{"compound": "ilmenite-type LiNbO3", "space_group": "R-3, no. 148", "system": "biaxially strained by -2.25% in the (0001) plane, cell otherwise fixed", "method": "DFT-PBEsol", "strain-induced change in total energy [meV atom⁻¹]": 12.78, "half-trace of the in-plane stress tensor (compression negative) [GPa]": -8.004}
{"compound": "AgAsO3", "space_group": "R3m, no. 160", "measured": "AgAsO3 (Pca21): volume = 13.57 Å³/atom (diffraction)", "method": "DFT-r2SCAN", "V/N [A^3/atom]": 14.3}
{"compound": "Bi2Te2Se", "system": "2D slab", "method": "DFT (LDA)", "CBM effective mass [m0]": 0.09}
{"compound": "In4SbAs3", "space_group": "P-43m, no. 215", "method": "PBEsol+D3(BJ)", "G_Hill [GPa]": 23.30, "E_VRH [GPa]": 61.40, "elastic constant C11 [GPa]": 76.34, "elastic constant C12 [GPa]": 46.09, "elastic constant C44 [GPa]": 31.12, "Poisson's ratio (Hill)": 0.318}
{"compound": "V2CN", "space_group": "P-3m1, no. 164", "system": "under uniaxial strain of -2% in the [0001] direction", "method": "DFT-PBEsol", "magnetic moment per atom [μB per atom]": 0.14}
{"compound": "PbSn", "space_group": "Pm-3m, no. 221", "method": "MACE-MPA-0 (machine-learned potential)", "E − E(I-4m2) [meV atom⁻¹]": -37.21}
{"compound": "Ba2TiTaO6", "space_group": "P4/mmm", "method": "PW91", "remark": "without LO-TO splitting", "highest Γ-point phonon frequency [cm^-1]": 580}
{"compound": "SrMgF4", "space_group": "R-3m, no. 166", "method": "PET-MAD-S 1.6 (machine-learned potential)", "formation energy [eV/atom]": -3.90}
{"compound": "Sn3SiO8", "space_group": "R-3, no. 148", "method": "DFT-PBE", "remark": "without LO-TO splitting", "highest Γ-point phonon frequency [cm^-1]": 686}
{"compound": "Al2InN3", "space_group": "P-3m1, no. 164", "system": "(0001) biaxial strain, ε = +1%", "method": "DFT-PBE", "CBM effective mass [m0]": 0.35}
{"compound": "Pb2PdHgO4", "space_group": "P4/mmm, no. 123", "system": "in the Ba2PdHgO4 lattice", "method": "DFT-PBE", "remark": "doubtful", "N(E) within ~0.2 eV of EF [states/eV per atom]": 0.215}
{"compound": "Ga4AsSb3", "space_group": "Cm", "method": "DFT-PBEsol", "V/N [A^3/atom]": 27.1}